At the r2SCAN level, trigonal intermetallic Li₅Al₄ in P3̄m1, trigonal shows a net magnetic moment of 0.00 μB/atom.
At the HSE06+D3 level, orthorhombic GaTeI in Pmn2₁, orthorhombic shows a volume of 33.1 Å³/atom.
At the r2SCANh level, AgCdSCl in P4/mmm shows a net magnetic moment of 0.00 μB/atom.
At the r2SCAN level, a (110)-oriented surface of tetragonal magnesium cadmium zinc oxide (Mg₁₄CdZnO₁₆) in P4/mmm, tetragonal shows a surface energy of 2.02 J/m2.
At the r2SCAN level, a (100)-oriented surface of orthorhombic Zn₃CdMg₂Sr₃Sb₆ in Pnma, orthorhombic (remark: may be polar) shows a surface energy of 0.52 J/m2.
At the r2SCAN level, Ca2Pt3O8 in R-3m (temperature: 300) shows a lattice thermal conductivity in its best direction at 300 K by the Boltzmann equation in r2SCAN of 31.94 W/(m K), a mean lattice thermal conductivity with one isotope of each element at 300 K by the Boltzmann equation in r2SCAN of 26.86 W/(m K), a share of the heat-carrying phonons' scattering that is by four-phonon collisions at 300 K by the Boltzmann equation in r2SCAN of 2.7 %, a free path beyond which half of the heat is carried at 300 K by the Boltzmann equation in r2SCAN of 115.1 nm, a lattice thermal conductivity along a at 300 K by the Boltzmann equation in r2SCAN of 31.94 W/(m K) and a lattice thermal conductivity along b at 300 K by the Boltzmann equation in r2SCAN of 31.94 W/(m K).
According to r2SCAN+U, triclinic iron tungsten oxide (Fe₄WO₉) in P1̄, triclinic (remark: without LO-TO splitting) has a highest zone-center phonon frequency of 886 cm-1.
At the r2SCAN+U level, a (201̄)-oriented surface of monoclinic potassium cuprate(III) in C2/m, monoclinic shows an ionization energy of 3.17 eV.
According to HSE06, on the structure from r2SCAN, of the electrons alone, at long wavelengths, monoclinic TiFeGdPbO₆ in Pc, monoclinic has a birefringence in HSE06 of 0.015 and a refractive index in HSE06 of 2.431.
At the r2SCAN level, a (201)-oriented surface of tetragonal PdBe₂Se₂S in P4̄m2, tetragonal (remark: may be polar) shows a surface energy of 0.71 J/m2.
According to strained cells' stresses (r2SCAN), monoclinic gallium sesquisulfide (temperature: 300, bands: hse06, carriers: electrons, doping: 19) has a longitudinal modulus, as AMSET was given it of 73 GPa.
According to r2SCAN, monoclinic AlGaB₂O₆ in P2₁/c, monoclinic has a formation energy of -2.58 eV/atom.
According to r2SCAN+rVV10, IrPdIn2 in P21 has a formation energy of -0.33 eV/atom.
According to r2SCAN, Ni9In7Ga2 in P6/mmm has a bulk modulus of 123 GPa.
At the r2SCAN+rVV10 level, aluminum arsenide (temperature: 300) shows a lattice thermal conductivity along c at 300 K by the Boltzmann equation in r2SCAN of 100.45 W/(m K). When it is measured, the thermal conductivity is 0.91 W/(cm K).
According to HSE06, rhombohedral BiSb₃Te₆ in R3m, rhombohedral has a calculated least direct gap of 0.54 eV. As measured, BiSb3Te6 (alloy, R-3m) has a band gap of 0.17 eV (FTIR absorption edge).
At the r2SCAN level, hexagonal tantalum vanadium silicide (Ta₂V₃Si) in P6₃/mmc, hexagonal shows a formation energy of -0.37 eV/atom.
According to TASK, orthorhombic Au₂BeSiS₄ in I222, orthorhombic has a calculated excess of the least direct gap over the band gap in TASK of 0.15 eV.
At the r2SCAN with spin-orbit coupling level, HgCdSi2As4 in I-4 shows a split-off energy of the valence edge in r2SCAN of 0.312 eV, a spin splitting at the valence edge in r2SCAN of 7 meV, a linear coefficient of the valence edge's spin splitting in r2SCAN of 0.33 eV Å, a share of Rashba's pattern in the valence edge's spins in r2SCAN of 0.00 % and a share of the valence edge's spins on one axis in r2SCAN of 50 %.
At the perturbation theory (r2SCAN) level, Na2InAlSn4 in P21 (temperature: 900, bands: hse06, carriers: electrons, doping: 19) shows an electronic permittivity, as AMSET was given it of 19.2.
According to r2SCAN, a (116)-oriented surface of TiAl3-type Pt₃Ta has a work function of 4.80 eV.
According to r2SCAN, trigonal rhenium osmium oxide (Re₃OsO) in P3̄m1, trigonal has a net magnetic moment of 0.00 μB/atom.
According to PBEsol, orthorhombic AlCr₈Si₃B₈ in Immm, orthorhombic has a density of 5.77 g/cm³, an energy above competing phases of 19 meV/atom and a states at Fermi level of 0.31 per eV per atom.
According to r2SCAN, monoclinic ScSiO₂N in C2/m, monoclinic has a density of 3.70 g/cm³, an energy above competing phases of 130 meV/atom and a cohesive energy of 6.55 eV/atom.